Calculated properties

Formula & Space group & Case & Theory & Remark & Result & measured \\
\hline
Ga1 In5 N6 & P3m1 & +1% uniaxial strain along [0001] & DFT (PBE) & - & ΔE vs. the undeformed cell 0.855 meV/atom; tension-positive uniaxial stress 1.912 GPa & - \\
Fe1 Pb2 S6 Sr1 & I$\bar{4}$2m & - & SevenNet-l3i5 (machine-learned potential) & - & lowest optical phonon frequency at Γ (imaginary shown as negative) -188.6 cm^-1 & - \\
Mg1 O2 Sn1 & P4mm & - & r²SCAN+D3(BJ) & - & average electron effective mass 0.50 mₑ & - \\
Li2 Nb1 S6 Ta1 & R$\bar{3}$ & - & DFT (PBE) & doubtful & D(E) averaged from about 0.2 eV below to about 0.2 eV above E$_{F}$ 0.048 states/eV per atom & - \\
TaN & I41md & - & HSE06 hybrid DFT & - & calculated band gap E$_{g}$ 1.06 eV & TaN (ε, hexagonal B35): band gap = 0 eV (a metal, no gap) \\
Co & Fm-3m & - & LAK & - & incompressibility 184 GPa & bulk modulus = 182 GPa (300 K) \\
Ga7NSb6 & R3m & - & r2SCAN meta-GGA & - & average volume per atom 26.4 Å³ per atom & - \\
TaReS2Se2 & R3m & - & MACE-MPA-0 (machine-learned potential) & doubtful: it includes the strain energy of another functional's geometry & heat of formation -0.53 eV atom⁻¹ & - \\
C1 Hf1 N1 Nb1 & P$\bar{6}$m2 & - & DFT (PBE) & - & D(E) averaged from about 0.2 eV below to about 0.2 eV above E$_{F}$ 0.408 states/eV per atom; average electron speed at the Fermi level 5.814 10⁵ m/s & - \\
ordered GaAs$_{0.5}$Sb$_{0.5}$ & P3m1 & - & r²SCAN+D4 & - & heat of formation -0.28 eV atom⁻¹ & - \\
GeSnO4 & Cmmm & +3% uniaxial strain along [010] & rigid-ion Morse (force field) & - & lowest optical phonon frequency at Γ (imaginary shown as negative) 149.9 cm^-1 & - \\
ordered PbS$_{0.875}$Se$_{0.125}$ & P2/m & +1.5% biaxial strain in the (001) plane, other dimensions held & HSE06 hybrid DFT & - & calculated lowest direct band-gap energy E$_{dir}$ 0.946 eV & - \\
Co1 Mn1 Ni1 Pt1 & Pmmm & - & MS2 & doubtful: it includes the strain energy of another functional's geometry & heat of formation -0.24 eV atom⁻¹ & - \\
ordered Si$_{0.5}$Ge$_{0.5}$ & Cm & +0.8% biaxial strain in the (010) plane & Tersoff (force field) & - & lowest optical phonon frequency at Γ (imaginary shown as negative) 143.2 cm^-1 & - \\
S8 Sn3 Ti1 & Pm & - & rev-vdW-DF2 & - & lattice parameter along the a axis 6.340 Å; lattice parameter b 3.614 Å; length of lattice vector c 11.62 Å; D$_{calc}$ 4.118 g/cm3; ⟨d$_{NN}$⟩ 2.529 Å; ∠(a, c) of the conventional cell 90.53 deg & - \\
ordered W$_{0.75}$Mo$_{0.25}$O$_{3}$ & P4mm & -0.8% biaxial strain in the (001) plane & PET-OMat-S (machine-learned potential) & - & ΔE vs. the undeformed cell 2.590 meV/atom; mean biaxial stress (tension positive) -3.618 GPa & - \\
Mg5ZnO6 & C2/m & +4.5% shear strain between [001] and [010] & DFT (PBE) & doubtful & hole effective mass m$_{h}$* harmonically averaged over directions 1.748 mₑ & - \\
Ag1 Au1 In2 O4 & P$\bar{6}$m2 & - & RPBE & doubtful & D(E) averaged from about 0.2 eV below to about 0.2 eV above E$_{F}$ 0.059 states/eV per atom & - \\
C5 Si3 W2 & I$\bar{4}$m2 & -1% biaxial strain in the (001) plane & PET-OMAD-S (machine-learned potential) & - & average volume per atom 11.2 Å³ per atom & - \\
B20 RuGe & - & +2% biaxial strain in the (111) plane & DFT (PBE) & doubtful: the gap is so narrow that the bands may be crossed or inverted & calculated lowest direct band-gap energy E$_{dir}$ 0.173 eV & unstrained RuGe (B20 cubic, P213): band gap = 0.15 eV (ceramic, electrical resistivity) \\
tetragonal PbTiO$_{3}$ & P4mm & +4.5% uniaxial strain along [110] & GLLB-SC & - & calculated band gap E$_{g}$ 3.03 eV & - \\
Ga1 Se1 & - & isolated sheet & HSE06 hybrid DFT & - & calculated band gap E$_{g}$ 3.09 eV & - \\
ordered In$_{0.5}$Ga$_{0.5}$Se & R3m & - & GW (G0W0@PBE) & - & calculated lowest direct band-gap energy E$_{dir}$ 1.133 eV & - \\
Y2 Zn17 & R$\bar{3}$m & +2.4% uniaxial strain along [0001] & SCAN & - & D(E) averaged from about 0.4 eV below to about 0.4 eV above E$_{F}$ 0.217 states/eV per atom & - \\